DFT results

| crystal | symmetry | case | theory | remark | result | experiment |
|---|---|---|---|---|---|---|
| Ag4CuCl5 | R3m | - | HSE06 | - | calculated lowest direct bandgap 2.059 eV | - |
| monoclinic ZrO2 | P21/c | - | LDA | - | calculated lowest direct bandgap 3.649 eV | smallest direct gap 5.3 eV (monoclinic, electron energy loss spectroscopy) |
| GeSi5 | P3m1 | on the lattice of SnSi5 | PBEsol | - | calculated lowest direct bandgap 0.574 eV | - |
| Sc₂SnS₄ | Cmcm, #63 | - | HSE06 | - | calculated lowest direct bandgap 1.839 eV | - |
| BaTi₂O₅ | C2/m, #12 | shear strain of +3.38% between the [100] and [010] directions | HSE06 | - | calculated lowest direct bandgap 4.107 eV | - |
| Sr₂LaNbO₆ | C2/m, #12 | same cell size and shape as Ba₂LaNbO₆ | DD-r2SCANH | - | calculated lowest direct bandgap 5.436 eV | - |
| Ga₇P₃As₄ | R3m, #160 | - | HSEsol | - | calculated lowest direct bandgap 1.637 eV | - |
| Ga₂O₃ | P6₃/mmc, #194 | - | AM05 | - | calculated lowest direct bandgap 1.974 eV | Ga2O3 (β, C2/m): smallest direct gap 4.9 eV (ARPES) |
| CuIn2SbSe2 | I-4m2 | - | PBEsol0 | - | calculated lowest direct bandgap 0.850 eV | - |
| Sr₂MgAsPO₈ | R3m, #160 | - | LDA | - | calculated lowest direct bandgap 3.755 eV | - |
| Ca₃CdO₄ | Pmmm, #47 | - | BLYP | - | calculated lowest direct bandgap 2.754 eV | - |
| NaLiWO4 | I-4 | - | DD-RSH-CAM | - | calculated lowest direct bandgap 9.465 eV | - |
| C₂Cl₄N₃P | Cmcm, #63 | uniaxial strain ε = -3% along [001] | mTASK | - | calculated lowest direct bandgap 4.882 eV | - |
| Zn₂Hg₂SSe₃ | P4̄2₁m, #113 | - | PBEsol | doubtful: the gap is so narrow that the bands may be crossed or inverted | calculated lowest direct bandgap 0.025 eV | - |
| Sr₂AlNbO₆ | P4/mmm, #123 | - | HSE12 | - | calculated lowest direct bandgap 2.922 eV | - |
| CCl3F3Si | C2/m | +2.4% uniaxial strain along [100] | HSE06+D3 | - | calculated lowest direct bandgap 7.956 eV | - |
| Mg2NCl | R-3m | - | PBEsol | - | calculated lowest direct bandgap 2.361 eV | - |
| cubic BaTiO₃ | - | -2.4% equibiaxial strain in (001), other strain components zero | GW (G₀W₀@PBE) | - | calculated lowest direct bandgap 3.239 eV | unstrained BaTiO3 (Pm-3m): band gap 3.41 eV (thermal gap from high-temperature equilibrium conductivity (above 600 C), conductivity minimum vs PO2) |
| stannite-type CuMn2InSe4 | I-42m | +0.5% uniaxial strain along [110] | LC-ωPBE | - | calculated lowest direct bandgap 6.440 eV; largest local spin magnetic moment μ_spin 4.535 μ_B | - |
| Fr₄NaAg₃S₄ | C2/m, #12 | P = 2 GPa | revTPSS | - | calculated lowest direct bandgap 2.186 eV | - |
| SO2 | Cc | - | r2SCAN0 | - | calculated lowest direct bandgap 5.675 eV | - |
| Pb₄GeSe₄Te | R3m, #160 | - | LDA | - | calculated lowest direct bandgap 0.237 eV | - |
| BiIrF6 | R-3 | - | r2SCAN | - | calculated lowest direct bandgap 2.329 eV | - |
| Y₅AgSe₈ | I4̄, #82 | shear strain of +3.38% between the [001] and [100] directions | r2SCAN | - | calculated lowest direct bandgap 2.114 eV | - |